Calculated properties

formula, symmetry, functional, lattice constant a [Å], lattice constant c [Å], density [g/cm³], mean distance to the nearest neighbour [Å], shortest distance from Bi to its first shell of neighbours [Å], longest distance from Bi to its first shell of neighbours [Å], experiment
BiTeCl, P63mc, PBE+D3(BJ), 4.245, 12.46, 6.357, 2.990, 2.976, 3.019, "a = 4.245, c = 12.399 Å (hexagonal layered low-pressure phase, single crystal, single-crystal XRD)"